In the lab, unstrained SrSiO3 (C2/c) shows a volume of 14.87 Å³/atom (293 K, diffraction). According to MACE-MPA-0 (machine-learned potential), pseudowollastonite-type strontium metasilicate (+1.2% biaxial strain in the (001) plane) has a mean atomic volume of 15.7 Å³/atom.